DFT results

NbSnSr2O6 (#123) was studied in LDA, where its volume per atom equals 13.0 Å^3/atom.
WZrTe8 (#89) was studied in GGA-PBE, where its volume per atom equals 31.3 Å^3/atom.
Within PET-OMAD-S (machine-learned potential), In4PSb3 (#156) (biaxial ε∥ = +0.8%, (0001) plane) is found to have a volume per atom of 32.5 Å^3/atom.
Sn6Cu5Au (#12) (+1.5% [100] uniaxial strain) was studied in TPSS, where its volume per atom equals 19.5 Å^3/atom.
Within GGA-PBE, Rb2S3 (#36) is found to have a volume per atom of 32.1 Å^3/atom. In the lab, it shows a volume of 30.28 Å³/atom (diffraction).
Ti3ZrSi4 (#6) was studied in GGA-PBEsol, where its volume per atom equals 15.3 Å^3/atom.
Within GGA-PBEsol, GeSb2Te4 (#119) (pressure: 0.5 GPa) is found to have a volume per atom of 30.4 Å^3/atom.
Within GGA-PBEsol, TiSnPb2O6 (#99) is found to have a volume per atom of 13.0 Å^3/atom.
Within SevenNet-l3i5 (machine-learned potential), Ti2PbCaO5S (#38) is found to have a volume per atom of 15.2 Å^3/atom.
Within LDA, Sn8Pb2Se5Te5 (#8) (biaxial ε∥ = -1.6%, (001) plane) is found to have a volume per atom of 28.1 Å^3/atom.
Within GGA-PBE, Zr2PbSrO6 (#25) is found to have a volume per atom of 14.7 Å^3/atom.
Within SevenNet-l3i5 (machine-learned potential), Mo6Ti (#69) (biaxial ε∥ = -1.6%, (010) plane) is found to have a volume per atom of 15.8 Å^3/atom.
SrBaCl4 (#123) was studied in GGA-PBE, where its volume per atom equals 31.4 Å^3/atom.
HfTi5N6 (P2/m) (-2.4% biaxial strain in the (001) plane) was studied in GFN1-xTB (tight binding), where its volume per atom equals 9.0 Å^3/atom.
Within r2SCAN+rVV10, SiS2 (P21/c) is found to have a volume per atom of 22.9 Å^3/atom. In the lab, SiS2 (I-42d) shows a volume of 21.34 Å³/atom (diffraction).
Within GGA-PBE, Ti2CN (P4/mmm) (+1% biaxial strain in the (001) plane) is found to have a volume per atom of 10.0 Å^3/atom.